DFT results

* Sr4NiAu in P4/mmm: r2SCAN+rVV10 volume 34.3 Å^3/atom
* magnesium thioaluminate in R-3m: MACE-MPA-0+D3(BJ) (machine-learned potential) volume 20.3 Å^3/atom [measured: MgAl2S4 (Pnma): volume 19.10 Å³/atom (diffraction)]
* BaMgPd2Zn2 intermetallic in P-3m1, +1% isotropic strain within the (11-20) plane: r2SCAN+SOC volume 21.7 Å^3/atom
* strontium dioxide in Immm, under 2.5 GPa pressure: DFT-HSE06 volume 14.9 Å^3/atom [measured: SrO2 (I4/mmm) at ambient pressure: volume 13.76 Å³/atom (diffraction)]
* HfPtSSe3 in P3m1: rVV10 volume 23.6 Å^3/atom
* PtAuZn intermetallic in I4mm: DFT (LDA) volume 14.7 Å^3/atom
* Mo2NiGa intermetallic in F-43m: HSEsol volume 13.8 Å^3/atom
* cadmium(II) telluride, +2% uniaxial deformation along [001]: PBEsol+D3(BJ) volume 33.0 Å^3/atom [measured: unstrained CdTe (F-43m): volume 34.01 Å³/atom (diffraction)]
* calcium rhodium gallium silicide (CaRh2GaSi) in I4mm, under 5 GPa pressure: DFT-HSE06 volume 16.7 Å^3/atom
* ordered NbGa0.5Al1.5 in R-3m: BEEF-vdW volume 15.8 Å^3/atom
* dimolybdenum nitride in R-3m, under 8 GPa pressure: PET-OMat-S (machine-learned potential) volume 11.7 Å^3/atom [measured: Mo2N (I41/amd) at ambient pressure: volume 11.76 Å³/atom (diffraction)]
* manganese(II) selenide in I-4m2: DFT-r2SCAN volume 24.9 Å^3/atom [measured: MnSe (P63mc): volume 24.70 Å³/atom (diffraction)]
* ordered W0.75Mo0.25 in Pmm2: DFT-HSE06 volume 15.9 Å^3/atom
* potassium lithium yttrium iodide (K2LiYI6) in Fm-3m: WC volume 40.2 Å^3/atom
* calcium scandium carbide (Ca2ScC3) in Immm: optB86b-vdW volume 16.3 Å^3/atom
* Ti3Mo2Rh in P4/mmm: DFT-PBEsol volume 15.0 Å^3/atom